1. Pb2SnHg2Se5 (R3m): N12 near-Fermi-level density of states (DOS, window half-width ≈ 0.2 eV) 0.159 states/eV per atom
2. Ti4V5 (I4/mmm): PET-OMat-S (machine-learned potential) atomic volume 15.1 Å³ per atom
3. Mg2Cd2S2TeSe (Pm): GGA-PBEsol atomic volume 26.8 Å³ per atom
4. LiVBr4 (P2/m), magnetic ordering: 120° spiral: r2SCAN+rVV10 largest atomic spin magnetic moment 1.805 μ_B, ΔE vs. the state converged from a ferromagnetic initial guess -2.421 meV per V atom
5. Sr4PbTe5 (I4/mmm): SevenNet-l3i5 (machine-learned potential) compression modulus 32 GPa
6. SbInPAs (R3m), at p = 4 GPa: r2SCAN+rVV10 atomic volume 27.3 Å³ per atom
7. ScCoTiSi2 (C2/m): GGA-PBEsol atomic volume 14.5 Å³ per atom
8. PdN2F14 (I4/m), +4.5% biaxial strain parallel to (001), zero out-of-plane strain: HSE06+D3 calculated electronic band gap 4.73 eV
9. CoNi4Cu2 (C2/m): HSE (remark: doubtful: the cell isn't fully relaxed) calculated electronic band gap 0.00 eV
10. C4H5BrClN3 (P-1): rVV10 atomic volume 11.8 Å³ per atom [measured: volume 11.97 Å³/atom (158 K, diffraction)]
11. Eu2Au4AgSn3 (P-4m2): GGA-PBEsol theoretical density 11.09 g/cc, average distance from each atom to its closest neighbor 2.827 Å, length of lattice vector a 4.602 Å, cell parameter along the c axis 11.00 Å, average distance from the Eu site to its 16 nearest neighbors 3.545 Å
12. Pb2HfSnO6 (Fm-3m): SevenNet-l3i5 (machine-learned potential) atomic volume 14.2 Å³ per atom
13. TlYbBr3 (Pm-3m), cell parameters taken from CsYbBr3: r²SCAN Poisson's ratio (Hill) 0.279, longitudinal sound speed in the polycrystalline material 2.578 km/s, speed of sound (shear waves, polycrystal) 1.426 km/s, Debye temperature Θ_D from the average sound velocity 143.3 K
14. Li14Mn2O9 (P-3), +1% biaxial strain parallel to (0001): MACE-MPA-0+D3(BJ) (machine-learned potential) strain energy E_s 0.851 meV/atom, average of the two in-plane principal stresses (tension taken as positive) 1.413 GPa
15. Nb8Pd (Fmmm): r2SCAN+SOC near-Fermi-level density of states (DOS, window half-width ≈ 0.2 eV) 0.922 states/eV per atom
16. W4GeC2As (P-6m2): MACE-MPA-0 (machine-learned potential) E_form 0.03 eV/atom
17. Bi2TeO6 (Cmce), at p = 9 GPa: SG4 photon energy at which the absorption coefficient reaches 10 μm⁻¹ 2.793 eV, optical reflectance for 589 nm light 21.39 %, RI at 589 nm 2.720, extinction coefficient k at 589 nm 0.045, RI at 193 nm 2.582, extinction coefficient k at 193 nm 1.499
18. PtCu2 (P-3m1): DFT-LDA (remark: doubtful: it includes the strain energy of another functional's geometry) E_form -0.07 eV/atom
19. strontium acetylide (P-1), cell parameters taken from CaC2: PET-OMAD-S (machine-learned potential) min. optical phonon freq. at Γ (imag. as negative) 258.4 1/cm
20. AgCrTe2 (R-3m): PET-OMat-S (machine-learned potential) compression modulus 44 GPa
21. rhombohedral BaBiO3 (R-3), +1.2% shear strain between [0001] and [11-20]: GGA-PBEsol near-Fermi-level density of states (DOS, window half-width ≈ 0.2 eV) 0.055 states/eV per atom, shear stress σ_s 0.274 GPa
22. C20H28F2O4 (P21/c): HSE06+D3(BJ) compression modulus 9 GPa
23. TaMoSi3C5 (P3m1): SCAN+rVV10 (remark: doubtful: the average over energy may be far from the value at the Fermi level itself, and can even change the other way) near-Fermi-level density of states (DOS, window half-width ≈ 0.2 eV) 0.293 states/eV per atom
24. Y2ZrN3 (P-3m1): HSEsol calculated electronic band gap 0.00 eV